## LaBiO2Se [I4mm], on the lattice of LaBiO2Te
r2SCAN results
calculated energy gap: 1.30 eV

## AgAuMgY [I4/mmm, tetragonal]
HSEsol results
calculated energy gap: 0.00 eV

## CdY2Zn3Zr2 [I4mm, tetragonal]
r2SCAN results
calculated energy gap: 0.00 eV

## As4Hg2SiSn [I-4, tetragonal], +2% biaxial strain in the (001) plane, other dimensions held
LDA results
calculated energy gap: 0.00 eV

## Mg2Be3STe4 [R3m]
HLE17 results
calculated energy gap: 2.08 eV

## AlIn3P3Sb [Pm], +1.2% uniaxial strain along [100]
r²SCAN+SOC results
calculated energy gap: 0.52 eV

## Be4SeTe3 [P-4m2, tetragonal], at 6 GPa
TASK results
calculated energy gap: 2.77 eV

## AgCuS4Tl2 [I-42m, tetragonal]
r2SCAN results
calculated energy gap: 0.00 eV

## InGa3N4 [R3m], +0.75% shear strain between [1-100] and [11-20]
PBEsol results
calculated energy gap: 0.54 eV
experiment: In0.25Ga0.75N (alloy, wurtzite, P63mc): band gap 2.71 eV (film, spectroscopic ellipsometry)

## BeGe2MgP4 [I-4, tetragonal], +2% biaxial strain in the (110) plane, other dimensions held
HSE06 results
calculated energy gap: 1.77 eV

## OsBiSb [Pmn21]
B1WC results
calculated energy gap: 0.84 eV

## AsBa2F2SbZn2 [P4mm, tetragonal], -1.5% uniaxial strain along [100], other dimensions held
HSE06 results
calculated energy gap: 0.53 eV

## BiInS6Sb2 [R3m, rhombohedral]
rVV10 results
calculated energy gap: 0.51 eV

## HgSeSnTe [Pmc21, orthorhombic]
HSEsol results
calculated energy gap: 0.00 eV

## NTi6 [P-31m, trigonal], +0.5% biaxial strain in the (0001) plane
LDA results
calculated energy gap: 0.00 eV

## MgPdSn [F-43m, cubic]
HSE03 results
calculated energy gap: 0.00 eV